First-principles data

GFN1-xTB (tight binding) run on In8PAs7 (Pm) (remark: without LO-TO splitting) finished: highest zone-center phonon = 328 cm⁻¹
DFT (PBEsol) run on Hf3S5Se, 2D sheet finished: hole mass (harmonic mean over directions) = 0.230 m_e
MACE-MPA-0 (machine-learned potential) run on GeSi3C3Sn (P3m1), -0.5% axial strain in the [1-100] direction (remark: doubtful: it relaxed to a cell whose proportions differ from the given one's by over 8%) finished: energy relative to the unstrained cell = 0.140 meV/atom, uniaxial stress, positive in tension = -0.632 GPa
PBE+D3(BJ) run on W4S5Se3 (Pm) finished: hole mass (harmonic mean over directions) = 0.708 m_e
SevenNet-0 (machine-learned potential) run on RbAgF3 (I4/mcm) (remark: doubtful) finished: volume = 17.4 Å³ per atom; vs measured: volume = 16.94 Å³/atom (diffraction)
MACE-MPA-0+D3(BJ) (machine-learned potential) run on ordered GaSe0.625S0.375 (P3m1), (0001) plane strained biaxially by -3% finished: energy relative to the unstrained cell = 19.18 meV/atom, mean in-plane stress, positive in tension = -4.627 GPa
DFT (LDA) run on IrAsS (Pmn21), fixed IrPS cell finished: calculated smallest direct gap = 1.461 eV
PET-OMat-S (machine-learned potential) run on MnBiFe2O6 (R3) (remark: not the ground state) finished: lowest optical phonon at the zone centre (negative if imaginary) = -470.3 cm⁻¹
DFT (PBE) run on ScSbSeTe2 (P21/m) finished: calculated band gap = 0.78 eV
DFT (LDA) run on ordered AlAs0.5Sb0.5 (P4/mmm), at a pressure of 4 GPa finished: density of states within about 0.2 eV of the Fermi level = 0.502 states/eV per atom
SevenNet-0 (machine-learned potential) run on Cs3MgBr5 (I4/mcm) finished: volume = 42.7 Å³ per atom
optB86b-vdW run on ZrBr4 (P2/c), (001) plane strained biaxially by -3% (remark: doubtful) finished: hole mass (harmonic mean over directions) = 1.229 m_e
SevenNet-l3i5 (machine-learned potential) run on TlInS2 (I4/mcm), fixed TlInSe2 cell (remark: without LO-TO splitting) finished: highest zone-center phonon = 288 cm⁻¹
DFT (PBEsol) run on CoAgAl6 (P-6m2) finished: volume = 15.8 Å³ per atom
DFT (PBEsol) run on NbCo2Pt (P4/mmm), +2% axial strain in the [110] direction finished: mean transverse strain = -0.564 %
DFT (PBEsol) run on SbBN2 (P3m1) finished: density = 6.266 g/cm³, mean distance to the nearest neighbour = 1.735 Å, lattice constant a = 2.886 Å, lattice constant c = 5.899 Å, mean distance from the Sb site to its 4 nearest neighbours = 2.260 Å
DFT (PBE) run on ordered PtGe0.375Si0.625 (Pm), +1% axial strain in the [100] direction finished: density of states within about 0.4 eV of the Fermi level = 0.285 states/eV per atom, energy relative to the unstrained cell = 0.898 meV/atom, uniaxial stress, positive in tension = 1.446 GPa
rigid-ion Morse (force field) run on Ba2ZrSnO6 (P4/mmm), uniaxial ε_[001] = +3%, ε_⊥ = 0 finished: energy relative to the unstrained cell = 11.35 meV/atom, uniaxial stress, positive in tension = 7.930 GPa
DFT (r2SCAN) run on NaAgO (I4/mmm) finished: lattice constant a = 9.415 Å, lattice constant c = 4.594 Å, density = 4.790 g/cm³, mean distance to the nearest neighbour = 2.148 Å; vs measured: a = 9.52, c = 4.617 Å
PET-OMat-S+D3(BJ) (machine-learned potential) run on 3R-WS2 (R3m), -1.5% biaxial strain in the (0001) plane finished: volume = 17.2 Å³ per atom; vs measured: unstrained WS2 (R3m): volume = 17.74 Å³/atom (diffraction)
DFT (r2SCAN) run on ordered Hf0.5Zr0.5O2 (Pc) finished: calculated band gap = 4.50 eV
Stillinger-Weber (force field) run on ordered ZnS0.5Se0.5 (P3m1), (0001) plane strained biaxially by +4.5% finished: volume = 22.5 Å³ per atom
DFT (LDA) run on ordered As2Se0.75S0.25 (P3m1) (remark: doubtful: it includes the strain energy of another functional's geometry) finished: formation energy = -0.08 eV per atom
DFT (PBEsol) run on W2MoO9 (Cmmm), -0.75% axial strain in the [010] direction finished: energy relative to the unstrained cell = 1.048 meV/atom, uniaxial stress, positive in tension = -2.670 GPa
DFT (PBE) run on face-centered cubic Pd finished: bulk modulus = 168 GPa; vs measured: bulk modulus = 180.8 GPa (300 K)
PBE+D3(BJ) run on InB3N2P2 (Cm) finished: density of states within about 0.2 eV of the Fermi level = 0.153 states/eV per atom
DFT (PBEsol) run on ScAlN2 (C2/m), +1.6% biaxial strain in the (010) plane finished: volume = 10.1 Å³ per atom
DFT (PBEsol) run on Pb2ZrSnO6 (P4mm) (remark: without LO-TO splitting) finished: highest zone-center phonon = 765 cm⁻¹
HSE06@PBE run on ordered W0.5Mo0.5S1.75Se0.25 (P3m1) finished: calculated smallest direct gap = 2.029 eV
PET-OMat-S (machine-learned potential) run on TiMoN2 (P3m1), (0001) plane strained biaxially by -1.2% finished: volume = 9.8 Å³ per atom
rVV10 run on MoSTe (R3m) (remark: without LO-TO splitting) finished: highest zone-center phonon = 390 cm⁻¹
DFT (LDA) run on rutile GeO2 (P42/mnm), +2% uniaxial strain along [001] finished: lowest optical phonon at the zone centre (negative if imaginary) = 152.7 cm⁻¹